CdHfSiO5 (C2/c, No. 15) / SCAN0 / calculated band-gap energy: 5.54 eV
Ga (R-3m, No. 166), ε_biax = -2.25% in the (0001) plane / PBEsol / cell volume per atom: 21.2 Å³/atom [experiment: unstrained Ga (Cmcm): volume = 18.63 Å³/atom (220 K, diffraction)]
NbO (Pm-3m, No. 221), sheared by +6.75% between the [001] and [110] axes / PBEsol+DMFT / highest long-lived on-site d-electron moment in the paramagnetic (PM) phase: 0.119 μB / highest instantaneous on-site magnetic moment of the d electrons: 1.588 μB / quasiparticle mass enhancement 1/Z: 1.131
Hf3Ta3Si4 (Amm2, No. 38) / LAK (remark: doubtful: it includes the strain energy of another functional's geometry) / formation energy per atom: -0.74 eV/atom
ordered PbS0.4Se0.2Te0.4 (R-3m, No. 166) / PET-MAD-S 1.6 (machine-learned potential) / cell volume per atom: 30.5 Å³/atom
CrSeO6 (P4/mmm, No. 123) / CHGNet 0.3.0 (machine-learned potential) / polycrystalline shear modulus in the Voigt-Reuss-Hill approximation: 65.61 GPa / VRH Young's modulus: 162.5 GPa / single-crystal elastic constant C11: 297.4 GPa / single-crystal elastic constant C12: 24.84 GPa / single-crystal elastic constant C13: -2.90 GPa / single-crystal elastic constant C33: 298.6 GPa
CaCoNiSi2 (P42/mmc) / v2-sregTM / calculated band-gap energy: 0.00 eV
BaMoSe3 (Pm-3m, No. 221) / HSE06 / electronic DOS in a window of about ±0.2 eV centered on the Fermi energy: 0.551 states/eV per atom
LiNi2IO6 (R3, No. 146) / PET-OMat-S (machine-learned potential) / lowest optical phonon frequency at Γ (imaginary shown as negative): 161.2 cm-1
Pb2Cd5SeTe6 (R3m) / BEEF-vdW (remark: doubtful: it includes the strain energy of another functional's geometry) / formation energy per atom: -0.31 eV/atom
IrCoSi4 (R-3m, No. 166) / SCAN / calculated band-gap energy: 0.00 eV
ordered Sn2.5Si0.5N4 (R-3m, No. 166), with the lattice vectors of Sn5GeN8 / PBEsol (remark: doubtful: the gap is so narrow that the bands may be inverted) / harmonic mean of the directional hole effective masses: 0.788 m0
Zr2TiNbSi4 (Pm, No. 6) / MACE-MPA-0 (machine-learned potential) / formation energy per atom: -0.80 eV/atom
Cs4WO5 (I4) / MGGAC / m_e*: 0.61 m0
BaCo2Cl6 (P-31m) / WC / magnetic moment: 0.67 μ_B/atom
ReWCr10 (P-1, No. 2), ε_biax = +3% in the (001) plane / PBEsol / cell volume per atom: 12.3 Å³/atom